tetragonal Tc₂Al (I4/mmm, #139), compare: elements; PBEsol; V0 (PBEsol) 13.77 Å³/atom; PBEsol formation energy -0.399 eV/atom
BeAl2O4 (Fd-3m), compare: structure; PBEsol; V0 (PBEsol) 8.17 Å³/atom; PBEsol formation energy -2.980 eV/atom [experimental value: BeAl2O4 (Pnma): volume = 8.14 Å³/atom (diffraction), formation enthalpy = -2301 kJ/mol (298 K, Kubaschewski's thermochemical tables)]
tetragonal LiLuO₂ (I4₁/amd, #141), compare: structure; PBEsol; V0 (PBEsol) 11.70 Å³/atom; PBEsol formation energy -2.987 eV/atom
hexagonal HfMnZn₂ (P6₃mc, #186), compare: mixture; PBEsol; V0 (PBEsol) 14.88 Å³/atom; PBEsol formation energy -0.101 eV/atom; highest PBEsol on-site magnetic moment 3.27 μB
rhombohedral Ce₂Fe₆Be₁₁ (R3̄m, #166), compare: mixture; PBEsol; V0 (PBEsol) 10.53 Å³/atom; PBEsol formation energy -0.090 eV/atom; highest PBEsol on-site magnetic moment 1.01 μB
rhombohedral HfW₄C₅ (R3m, #160), compare: mixture; PBEsol; V0 (PBEsol) 10.65 Å³/atom; PBEsol formation energy -0.297 eV/atom
hexagonal ThNi₂Ir₃ (P6/mmm, #191), compare: mixture; PBEsol; V0 (PBEsol) 15.75 Å³/atom; PBEsol formation energy -0.524 eV/atom